Simulation summary

DFT-HSE06 gives AlSiTe in R3̄m (shear strain of +1.5% between the [11̄00] and [0001] directions) a calculated VBM–CBM gap of 1.5 eV.
r2SCANh predicts that HgAg₂GeS₂Te₂ in C2 (uniaxial [010] strain of -1.5%) has a calculated VBM–CBM gap of 0.7 eV.
In experiments on unstrained CdS (P63mc), the band gap is 2.42 eV. evGW@r2SCAN gives rock-salt CdS in Fm-3m (+1% biaxial strain in the (001) plane) a calculated VBM–CBM gap of 1.3 eV.
AM05 predicts that Au₄Mn in I4/m has a calculated VBM–CBM gap of 0.0 eV.
As measured, Cd0.75Zn0.25O (alloy, Fm-3m) has an optical gap of 2.8 eV. DFT-HSE06 gives ordered Cd₀.₇₅Zn₀.₂₅O in P4̄3m a calculated VBM–CBM gap of 1.2 eV.
DFT-r2SCAN gives AlCoGe in P4/nmm ((110)-plane biaxial strain: +1%) a calculated VBM–CBM gap of 0.0 eV.
DFT-HSE06 predicts that Al₂ZnSiN₄ in Pm has a calculated VBM–CBM gap of 3.9 eV.
DFT-HSE06 gives In3GaP2Sb2 in C2 (+2% biaxial strain in the (100) plane) a calculated VBM–CBM gap of 0.6 eV.
PBE0 predicts that RbNaAuSb in Ama2 has a calculated VBM–CBM gap of 1.9 eV.
DFT-HSE06 gives CdRh in P2₁3 a calculated VBM–CBM gap of 0.0 eV.
DFT-HSE06 predicts that PbHg₃S₃Te in Pmn2₁ has a calculated VBM–CBM gap of 1.4 eV.
DFT-HSE06 predicts that BeHg4Se5 in I-4 has a calculated VBM–CBM gap of 0.6 eV.
DFT-HSE06 predicts that SrAgBi in P63mc has a calculated VBM–CBM gap of 0.0 eV.
optB88-vdW gives TiWSi in I4mm a calculated VBM–CBM gap of 0.0 eV.
r2SCAN+D3(BJ)-ATM gives CaSe₂ in C2/c a calculated VBM–CBM gap of 0.6 eV.
HISS predicts that TlK₂CsCl₄ in P2/m ((001)-plane biaxial strain: +2.4%) has a calculated VBM–CBM gap of 5.5 eV.